Computed values

Hf3 O8 Si1 (space group Immm) by PBEsol → heat of formation -3.33 eV per atom
C2 Ge1 Si2 Sn1(100) (space group Imm2), 6.2 Å film by PBEsol → density of states within about 0.2 eV of the Fermi energy 0.276 states/eV per atom
tin(IV) selenide, free-standing 2D crystal by PBE+D3(BJ) → ionization potential (IP) 5.78 eV
Ge1 Ni1 Pd1 (space group Pmn2_1) by PET-OMat-S (machine-learned potential) → bulk modulus 125 GPa
α-tin(II) selenide, free-standing 2D crystal, 2 layers by rev-vdW-DF2 → directional harmonic mean hole mass ⟨1/mh*⟩⁻¹ 0.177 m0
ordered In0.4Al0.6As(11-20) (space group R3m), 4.1 Å film by PBEsol → mean distance to the closest neighbouring atom 2.461 Å, slab thickness d between the centres of the outermost atoms 2.883 Å, minimum interatomic distance 2.398 Å
Cu3 F3 N1 (space group Pm-3m) by PBEsol (remark: doubtful: the average over energy may be far from the value at the Fermi level itself, and can even change the other way) → density of states within about 0.4 eV of the Fermi energy 0.592 states/eV per atom
S1 Se1 W1 (space group C2/m), free-standing 2D crystal, 2 layers by PBE+D3(BJ) → energy of cleavage 0.59 J/m²
B2 FeRh (space group Pm-3m), Ag substituting for Rh, 1 in 16 by PBEsol → substitution energy E_sub 1.02 eV
Zr2SnGeO8 (space group Immm) by LDA → mean Ge–neighbor distance (6 nearest neighbors) 1.923 Å
Al1 Ga1 O3(11-20) (space group R3c), 9.8 Å film by HSE06 → ionization potential (IP) 8.23 eV
RhNiPb4 (space group I422) by r2SCAN → average volume per atom 21.9 A^3/atom
C1 Si3(11-20) (space group R3m), 8.3 Å film by PBEsol → density of states within about 0.2 eV of the Fermi energy 0.289 states/eV per atom
orthorhombic magnesium germanium nitride (space group Pna2_1), neutral V_N defect (site 2 of 2), 32-atom cell, from the pure elements by PBEsol → energy of formation 3.24 eV
RuPt (space group P4/mmm) by optB88-vdW → average volume per atom 14.8 A^3/atom
Ag1 Cd1 Sb3 (space group I4mm), free-standing 2D crystal, 1 layer by LDA → energy of cleavage 0.46 J/m²
rocksalt niobium(IV) carbide(001), 8.9 Å film by PBE (remark: doubtful: it includes the strain energy of another functional's geometry) → surface energy γ 1.41 J/m² [lab value: NbC (Fm-3m): mean surface energy = 2.35 J/m²]
MoB4 (space group Immm), (110) surface, 7.6 Å film by LDA → work function Φ 5.29 eV
low quartz (silicon dioxide), (0001) face, 5.4 Å film by PBEsol → EA 4.74 eV [lab value: SiO2 (amorphous): electron affinity = 0.9 eV (298 K)]
ZB indium(III) phosphide(110), 10.5 Å film by HSE06@PBE → EA 3.95 eV [lab value: electron affinity = 4.4 eV ((110) face, derived from the photoelectric threshold)]
Bi2 Li3 Y1(10-10) (space group P-3m1), 12.1 Å film by PET-OMAD-S (machine-learned potential) → surface energy γ 0.85 J/m²
ordered Cd0.5Zn0.5Se(11-20) (space group P3m1), 8.4 Å film by HSE06@PBE → calculated lowest direct band-gap energy E_dir 2.514 eV [lab value: bulk Cd0.5Zn0.5Se (alloy, F-43m): band gap = 2.1 eV (experimental value quoted from Adachi's 2009 compilation)]
Bi1 Sb1 Te3 (space group C2/m) by PBE+D3(BJ) → length of lattice vector a 20.16 Å, cell parameter along the b axis 4.320 Å, cell parameter along the c axis 7.495 Å, density 7.314 g cm⁻³, mean distance to the closest neighbouring atom 3.043 Å, cell angle beta (conventional cell) 97.04 degrees
RuTe2 (space group Pa-3) by PBE → average volume per atom 22.5 A^3/atom [lab value: volume = 21.75 Å³/atom (diffraction)]
rocksalt gadolinium mononitride(110), 7.0 Å film by PBEsol → surface energy γ 1.85 J/m²
C1 Ge3 Si4 (space group R3m), P_Si defect (next to 1 C), 1 in 16 by r2SCAN → density of states within about 0.4 eV of the Fermi energy 0.110 states/eV per atom
Mn1 Na1 P1(100) (space group P4/nmm), 5.6 Å film by PBEsol → density of states within about 0.2 eV of the Fermi energy 0.537 states/eV per atom, spin polarization P close to the Fermi level -50.52 %, largest local spin magnetic moment μ_spin 2.544 μB
In1 Zn5 (space group R32) by PBE → length of lattice vector a 4.606 Å, cell parameter along the c axis 17.66 Å
Sc2AlN3 (space group Cmc21), (100) surface, 16.0 Å film by PET-OMat-S (machine-learned potential) → surface energy γ 1.38 J/m²
Al4 C2 Si1 (space group R-3m) by PBE → average volume per atom 14.3 A^3/atom
Hf1 N3 P1 (space group Amm2), Ge_P defect, 1 in 6 by HSE06 → calculated maximum gap around the Fermi energy 2.015 eV, calculated E_LUMO − E_HOMO 0.000 eV
Ga2TeSe (space group R3m), sheet, 1 layer by PBE+D3(BJ) → electron effective mass 0.15 m0